Calculated properties

- hexagonal ordered Ti<sub>0.5</sub>Zr<sub>0.5</sub>N (No. 187), biaxial ε<sub>∥</sub> = +3%, (10-10) plane: PET-OMat-S (machine-learned potential) volume per atom 11.4 A^3/atom
- trigonal zirconium diselenide (No. 164): LDA volume per atom 23.6 A^3/atom
- monoclinic Ge<sub>3</sub>Si<sub>2</sub>Sn (No. 8), Cm ordering: r2SCAN volume per atom 23.6 A^3/atom
- ZrSnO4 (P-3m1), -0.75% biaxial strain in the (0001) plane: PET-OMat-S+D3(BJ) (machine-learned potential) volume per atom 13.7 A^3/atom
- rhombohedral GeO<sub>4</sub>Zn<sub>3</sub> (No. 160), biaxial ε<sub>∥</sub> = +0.5%, (0001) plane: vdW-DF2 volume per atom 13.7 A^3/atom
- trigonal ordered Ga<sub>0.125</sub>Al<sub>0.875</sub>N (No. 156), biaxial ε<sub>∥</sub> = -1.5%, (0001) plane: SevenNet-l3i5 (machine-learned potential) volume per atom 10.5 A^3/atom
- NiCoAl5 (R3m): PBEsol volume per atom 13.8 A^3/atom
- trigonal Al<sub>2</sub>Co<sub>6</sub>Mn<sub>3</sub>Sb (No. 164): PBE volume per atom 12.2 A^3/atom
- trigonal Al<sub>3</sub>As<sub>2</sub>P (No. 156), biaxial ε<sub>∥</sub> = -1.2%, (0001) plane: PBEsol volume per atom 21.7 A^3/atom
- WTiSi (Cmcm): LDA volume per atom 14.5 A^3/atom
- Sc2Ge2O7 (Fd-3m): rigid-ion Morse (force field) volume per atom 10.4 A^3/atom
- cubic sodium thallide (No. 227), biaxial ε<sub>∥</sub> = +3%, (110) plane: PBE volume per atom 29.5 A^3/atom [experiment: unstrained NaTl (Fd-3m): volume = 26.19 Å³/atom (diffraction)]
- hexagonal MoNbS<sub>4</sub> (No. 187): PBE+D3(BJ) volume per atom 17.9 A^3/atom
- Zr3CN (R3c), +3.6% biaxial strain in the (0001) plane: LAK volume per atom 16.2 A^3/atom
- cubic AlBiO<sub>6</sub>Sn<sub>2</sub> (No. 225), 6 GPa: SCAN volume per atom 12.1 A^3/atom
- ordered In₀.₅Ga₀.₂₅Al₀.₂₅Sb (P3m1, no. 156): SevenNet-0 (machine-learned potential) volume per atom 33.3 A^3/atom